Computed values

Q: What does r2SCAN0 give for a neutral Na vacancy in CsNaH2O2 (Pm) (48-atom cell)?
A: The computed widest gap near the Fermi level is 3.768 eV, the computed gap between filled and empty levels is 1.024 eV, the net spin moment of the cell is 1 μB and the largest spin moment on one atom is 0.291 μB.

Q: What does revPBE give for Sc$_4$InAl$_2$N$_7$ (R3m, no. 160)?
A: The computed widest gap near the Fermi level is 0.863 eV and the computed gap between filled and empty levels is 0.863 eV.

Task: estimate the r2SCAN result for ordered Sn$_{0.2}$Si$_{0.8}$C (R3m, no. 160).
Answer: computed widest gap near the Fermi level 1.342 eV and computed gap between filled and empty levels 1.342 eV

Q: What does r2SCAN give for Cu substituting for Zn in zinc-blende ZnS (F-43m) (12.5% Cu) (remark: doubtful: a missing or small moment may come from starting with too little spin, or none)?
A: The computed widest gap near the Fermi level is 2.376 eV.
Experimentally, undoped ZnS (zincblende, F-43m) has a band gap of 3.7 eV (300 K).

Q: What does LDA give for Mg$_2$SnS$_3$ (P$\bar{3}$m1, no. 164)?
A: The computed widest gap near the Fermi level is 0.931 eV and the computed gap between filled and empty levels is 0.931 eV.

Q: What does HSE06 give for P substituting for S in In4TeSe2S (P3m1) (1 in 4)?
A: The computed widest gap near the Fermi level is 0.585 eV and the computed gap between filled and empty levels is 0.000 eV.

Task: estimate the HSEsol result for V$_{Te}^{0}$ (site 2 of 2) in ThTe$_2$I$_2$ (C2/m, no. 12) (30-atom supercell).
Answer: computed widest gap near the Fermi level 1.645 eV and computed gap between filled and empty levels 1.645 eV

Q: What does HSE06 give for a neutral F interstitial in Cu2O (Pn-3m) (24-atom cell) (remark: doubtful)?
A: The computed widest gap near the Fermi level is 1.011 eV and the net spin moment of the cell is 1 μB.
In the lab, undoped Cu2O (cuprite, Pn-3m) shows a band gap of 2.2 eV.

Q: What does PBE0@PBE give for Sb substituting for P (site 2 of 4) in InGa3P4 (R3m) (1 in 16)?
A: The computed widest gap near the Fermi level is 2.052 eV and the computed gap between filled and empty levels is 2.052 eV.

Q: What does LAK give for rutile germanium dioxide?
A: The computed widest gap near the Fermi level is 2.142 eV and the computed gap between filled and empty levels is 2.142 eV.
In experiments on it, the band gap is 4.68 eV (rutile).

Task: estimate the PBE result for V$_{Si}^{0}$ in SiC$_7$ (P$\bar{4}$2m, no. 111) ((001)-oriented, in-plane biaxial strain of +0.8%, supercell size 32 atoms).
Answer: computed widest gap near the Fermi level 0.679 eV and computed gap between filled and empty levels 0.000 eV

Task: estimate the PBEsol result for Sb$_{Ge}$ (site 2 of 6) in ordered Ge$_{0.6}$Si$_{0.4}$ (P1, no. 1) (on 1 of 18 sublattice sites) (remark: doubtful: the k-points may have missed a band edge, or a crossing of bands).
Answer: computed widest gap near the Fermi level 0.480 eV
In the lab, Ge0.6Si0.4 (alloy, amorphous) shows an optical gap of 1.41 eV (film, hydrogenated alloy).

Q: What does r2SCAN give for O$_{i}^{0}$ in titanium dioxide (Imma, no. 74) ((100)-oriented, in-plane biaxial strain of +3%, supercell size 30 atoms)?
A: The computed widest gap near the Fermi level is 2.845 eV and the computed gap between filled and empty levels is 2.845 eV.
In experiments on undoped TiO2 (phase not stated), the band gap is 3.1 eV (298 K).

Q: What does PBEsol give for Sb substituting for Se in Cd2SSe (R3m) (1 in 7) (remark: doubtful: the moment doesn't fit the electron count, so bands are partly filled on this k-mesh)?
A: The computed widest gap near the Fermi level is 0.247 eV and the computed gap between filled and empty levels is 0.000 eV.

Q: What does PBE give for V$_{W}^{0}$ in ordered W$_{0.5}$Mo$_{0.5}$O$_3$ (P4mm, no. 99) ((001)-oriented, in-plane biaxial strain of -1.6%, supercell size 32 atoms)?
A: The computed widest gap near the Fermi level is 1.623 eV and the computed gap between filled and empty levels is 0.000 eV.

Q: What does r2SCAN give for Cd$_5$Hg$_2$ZnSe$_8$ (P1, no. 1)?
A: The computed widest gap near the Fermi level is 0.621 eV and the computed gap between filled and empty levels is 0.621 eV.

Q: What does HSE06 give for orthorhombic lithium magnesium nitride?
A: The computed widest gap near the Fermi level is 3.480 eV and the computed gap between filled and empty levels is 3.480 eV.
Experimentally, LiMgN (alloy, Fm-3m) has a band gap of 3.2 eV (photoacoustic spectroscopy).

Task: estimate the PBE+D3(BJ) result for InGa$_2$Al$_3$N$_6$ (Cm, no. 8).
Answer: computed widest gap near the Fermi level 1.961 eV and computed gap between filled and empty levels 1.961 eV

Task: estimate the HSE06@PBE result for ordered GaSe$_{0.75}$S$_{0.25}$ (P3m1, no. 156) (-2.4% biaxial strain in the (0001) plane).
Answer: computed widest gap near the Fermi level 2.043 eV and computed gap between filled and empty levels 2.043 eV

Task: estimate the LDA result for a neutral Mg vacancy in α-MgCl2 (R-3m) (under +2% of biaxial strain in the (0001) plane, 36-atom cell).
Answer: computed widest gap near the Fermi level 5.059 eV and computed gap between filled and empty levels 0.000 eV
Experimentally, undoped MgCl2 (R-3m) has a band gap of 9.2 eV.

Q: What does PBEsol give for O$_{i}^{0}$ in Tl$_3$Br$_2$I (P$\bar{6}$m2, no. 187) (24-atom supercell)?
A: The computed widest gap near the Fermi level is 1.717 eV and the computed gap between filled and empty levels is 1.717 eV.

Task: estimate the HSEsol result for As$_{Se}$ in ordered AlTe$_{0.5}$Se$_{0.5}$ (P6$_3$mc, no. 186) (on 1 of 8 sublattice sites).
Answer: computed widest gap near the Fermi level 0.849 eV and computed gap between filled and empty levels 0.000 eV

Q: What does vdW-DF-C09 give for V$_{Sb}^{0}$ (site 2 of 3) in BiSb$_3$SeTe$_5$ (Cm, no. 8) (30-atom supercell)?
A: The computed widest gap near the Fermi level is 0.356 eV and the computed gap between filled and empty levels is 0.000 eV.

Task: estimate the PBE result for V$_{Na}^{0}$ in NaZnAs (P4/nmm, no. 129) (24-atom supercell).
Answer: computed widest gap near the Fermi level 0.584 eV and computed gap between filled and empty levels 0.000 eV

Task: estimate the HSE06@PBE result for SnGeSi$_2$O$_8$ (Immm, no. 71).
Answer: computed widest gap near the Fermi level 4.516 eV and computed gap between filled and empty levels 4.516 eV

Q: What does HSE06 give for a copper substitutional on magnesium (Cu_Mg) (next to 2 As and 3 Br) in As1 Br3 Cl2 Mg4 (P-62m) (doped with 25% copper) (remark: doubtful)?
A: The computed widest gap near the Fermi level is 0.749 eV, the net spin moment of the cell is 0.333 μB and the largest spin moment on one atom is 0.119 μB.

Q: What does B3LYP give for Cu$_{Ni}$ in double perovskite strontium nickel molybdate (I4/m, no. 87) (on 1 of 4 sublattice sites)?
A: The computed widest gap near the Fermi level is 2.265 eV, the computed gap between filled and empty levels is 2.265 eV, the net spin moment of the cell is 6.998 μB and the largest spin moment on one atom is 1.687 μB.
As measured, Sr2NiMoO6 (I4/m) has a band gap of 2.1 eV (nanostructure, optical absorption).

Q: What does HSE06 give for Ge$_2$Si (Imma, no. 74)?
A: The computed widest gap near the Fermi level is 0.985 eV and the computed gap between filled and empty levels is 0.985 eV.

Task: estimate the PBE result for a neutral Ge-on-Si antisite in SnGeSiN4 (P21/m) (28-atom cell).
Answer: computed widest gap near the Fermi level 1.517 eV and computed gap between filled and empty levels 1.517 eV

Task: estimate the PBEsol result for La$_{Ba}$ in BaAlBO$_3$F$_2$ (P$\bar{6}$2c, no. 190) (La doping level: 16.7%) (remark: doubtful: the moment doesn't fit the electron count, so bands are partly filled on this k-mesh).
Answer: computed widest gap near the Fermi level 6.240 eV and computed gap between filled and empty levels 0.000 eV
In the lab, undoped BaAlBO3F2 (P-62c) shows an optical gap of 7.52 eV (UV absorption edge).

Q: What does HSEsol give for Ge3Si3N8 (R3)?
A: The computed widest gap near the Fermi level is 4.615 eV and the computed gap between filled and empty levels is 4.615 eV.

Q: What does HSE06 give for MgZn$_2$O$_3$ (P2/m, no. 10)?
A: The computed widest gap near the Fermi level is 3.043 eV and the computed gap between filled and empty levels is 3.043 eV.
As measured, MgZn2O3 (alloy, P63mc) has a band gap of 3.99 eV (film, optical transmission).